- ZnPdRhMg (F4̄3m, no. 216): HISS+SOC calculated band-gap energy 0.0 eV
- Ga₃V (100) (I4/mmm, no. 139), 3.7 Å thick layer: PET-OMat-S (machine-learned potential) surface energy 1.3 J/m²
- Pb₂SeTe (Pmmn, no. 59): GGA-PBEsol ΔE_f -0.4 eV atom⁻¹
- CdTlRbSe₂ (C2/m, no. 12): PBEsol+D3(BJ) m_h* (harmonic average over directions) 0.956 m_0
- ZnHg₃SeTe₃ (R3m, no. 160), Sb-for-Te substitution (SbTe) (next to 4 Hg), on 1 of 12 sublattice sites: HSE06 hybrid DFT calculated energy separation between the highest filled and lowest empty states 0.000 eV
- Ti₁₀Ge₃Si₃ (Amm2, no. 38), neutral vacancy on the Ti sublattice (VTi) (next to 2 Ge, 3 Si and 10 Ti), calculated in a cell of 32 atoms: MS-B86bl N(E) within ~0.4 eV of E_F 0.673 states/eV per atom
- AuTa₃ (110) (P4/mmm, no. 123), 4.8 Å thick layer: mBEEF N(E) within ~0.2 eV of E_F 0.931 states/eV per atom
- InZnNO (Pca2₁, no. 29), neutral vacancy on the In sublattice (VIn), vs. pure elements, 32 atoms/cell: r2SCAN+D3(BJ) energy of formation 6.2 eV
- Ti2AlN (P63/mmc), (10-10) surface, 5.1 Å film: DFT-LDA vacuum work function 4.2 eV
- YSc2N3 (P-3m1), Zr substituting for Sc, 1 in 8: r2SCAN meta-GGA energy of substitution -0.3 eV
- L21 AlPd₂Sc: r2SCAN+SOC (remark: doubtful: it includes the strain energy of another functional's geometry) ΔE_f -1.0 eV atom⁻¹
- GaZn₂Y₃ (101̄0) (P3̄m1, no. 164), 8.6 Å thick layer: SOGGA calculated band-gap energy 0.0 eV
- ZnMg₂Te₃ (010) (Cc, no. 9), 13.4 Å thick layer: HSEsol E_vac − E_VBM 6.2 eV
- Hf₂InSc₂N₅ (C2/m, no. 12), neutral O in an interstitial position (Oᵢ), calculated in a cell of 30 atoms: r2SCAN meta-GGA N(E) within ~0.4 eV of E_F 0.188 states/eV per atom
- sodium antimony disulfide (NaSbS₂) (C2/m, no. 12): HSE06 hybrid DFT strong optical absorption onset E_onset at 10 μm⁻¹ 2.411 eV, reflectivity at 589 nm 30.75 %, RI at 589 nm 3.486, extinction coefficient k at 589 nm 0.110, RI at 193 nm 1.465, extinction coefficient k at 193 nm 2.620
- BiZnFr, film, in (112̄0) orientation,, about 9 Å thick, with phosphorus in place of the outermost bismuth: GGA-PBEsol average nearest-neighbor distance ⟨d_NN⟩ 2.746 Å, out-of-plane distance between the outermost atoms 7.475 Å, substituent–host nearest-neighbor distance in the film 2.216 Å
- IrSn2 (Fm-3m): OFR2 N(E) within ~0.4 eV of E_F 0.444 states/eV per atom
- FeRuZrSc (F4̄3m, no. 216): mBEEF (remark: doubtful: it includes the strain energy of another functional's geometry) ΔE_f -0.4 eV atom⁻¹
- HfScMg (P4/nmm, no. 129): HSE06 hybrid DFT N(E) within ~0.2 eV of E_F 0.622 states/eV per atom
- In4S3Se2Te (Cm), As substituting for Se (site 1 of 2), 1 in 6: rVV10 N(E) within ~0.4 eV of E_F 0.282 states/eV per atom
- LuHOS (P2₁/m, no. 11): r2SCAN meta-GGA G_VRH 35.96 GPa, Young's modulus (Voigt–Reuss–Hill average) 93.77 GPa, Poisson's ratio from the Hill-averaged bulk and shear moduli 0.304, aggregate compressional wave velocity V_P 4.482 km s⁻¹, transverse sound velocity v_t of the polycrystalline aggregate 2.379 km s⁻¹, Debye temperature Θ_D from the average sound velocity 323.6 K
- SrCaGe (P4/nmm): r2SCAN meta-GGA cell volume per atom 32 Å³ per atom [observed: SrCaGe (Pnma): volume = 30.77 Å³/atom (diffraction)]
- NiSrSiN (P4/nmm, no. 129): HSE06 hybrid DFT (remark: doubtful: it includes the strain energy of another functional's geometry) ΔE_f -0.8 eV atom⁻¹
- Cu₂YO₄ (C2/c, no. 15), As-for-O substitution (AsO), on 1 of 16 sublattice sites: r2SCAN meta-GGA (remark: doubtful: the average over energy may be far from the value at the Fermi level itself, and can even change the other way) N(E) within ~0.4 eV of E_F 0.154 states/eV per atom, spin polarization near E_F 18.61 %
- Mo₃TaC₂N₂ (112̄0) (P6̄m2, no. 187), 4.3 Å thick layer: r2SCAN+SOC surface energy 3.1 J/m²
- Y₄GeBiTe₂ (P2/m, no. 10): r2SCAN meta-GGA cell volume per atom 29 Å³ per atom
- AuPt (101̄0) (P6₃/mmc, no. 194), 7.3 Å thick layer: HISS (remark: doubtful) N(E) within ~0.4 eV of E_F 0.581 states/eV per atom
- Ni₄PdFe₃ (Pmma, no. 51), Co-for-Fe substitution (CoFe) (site 3 of 3), on 1 of 12 sublattice sites: GGA-PBEsol energy of substitution 0.2 eV
- Al₃As₂Sb (Pm, no. 6), neutral H in an interstitial position (Hᵢ), vs. pure elements, 48 atoms/cell: MS-PBEl (remark: doubtful: it includes the strain energy of another functional's geometry) energy of formation 1.6 eV
- Sn₂Ca₅Sb (Fmmm, no. 69), Zn-for-Sn substitution (ZnSn), on 1 of 8 sublattice sites: GGA-PBEsol energy of substitution 1.5 eV
- La2YRh4Sb3 (P-4m2), neutral Rh vacancy (site 2 of 3), 30-atom cell: r2SCAN meta-GGA mean outward NN displacement Δr around the defect -0.169 Å, max. displacement of host atoms 0.174 Å
- Cu₆NiCo₃ (C2, no. 5): GGA-PBEsol ΔE_f 0.1 eV atom⁻¹